Be50C19N8 (P-31m)
functional: DFT-r2SCAN
formation energy from the elements: -0.5 eV per atom

(010) PaRuY2 surface (Pnma)
functional: DFT-r2SCAN
remark: on (010), C next to Y, H to Pa and Y
EFS(CH4 dissociation, adjacent fragments, r²SCAN): -1.36 eV

lithium manganese(III) oxide (LiMnO2) (P2_1/c)
functional: r²SCAN+U
calculated band gap Eg: 1.6 eV

cadmium gallium selenide (CdGa2Se4) (R3)
functional: r²SCAN+rVV10
volume: 27 Å³ per atom
experiment: CdGa2Se4 (I-4): volume 25.28 Å³/atom (diffraction)

C2GeTa3 (P6_3/mmc)
functional: DFT-r2SCAN
volume: 13 Å³ per atom

KTi2Si4O12 (C2/m)
functional: DFT-r2SCAN
volumetric mass density: 3.07 g/cm3
energy relative to the most stable decomposition products: 10 meV/atom
cohesion energy: 6.35 eV per atom

N3Pb2Sc4 (P-3m1)
functional: DFT-r2SCAN
magnetic moment per atom: 0.1 μ_B/atom

SrGa4Se7 (Pmn21)
functional: r²SCAN+rVV10
magnetic moment per atom: 0.0 μ_B/atom

CoIr2Zn (Fm-3m)
functional: DFT-r2SCAN
maximum on-site magnetic moment: 2.48 μB
saturation magnetisation μ_0M_s: 0.83 T
magnitude of the spin polarisation of the Fermi-level density of states: 65 %
lowest energy among non-FM spin configurations, referenced to FM: 93 meV per magnetic atom

GaO4Zn3 (I-42m)
functional: DFT-r2SCAN
volumetric mass density: 5.62 g/cm3
energy relative to the most stable decomposition products: 131 meV/atom
cohesion energy: 3.86 eV per atom
electronic density of states at the Fermi level N(EF): 0.10 per eV per atom

Ga(OH)2F (P-1)
functional: r²SCAN, averaged at 300 K, over all directions
average hole effective mass: 4.03 m_e

BNi6P2 (P-6)
functional: DFT-r2SCAN
volume: 10 Å³ per atom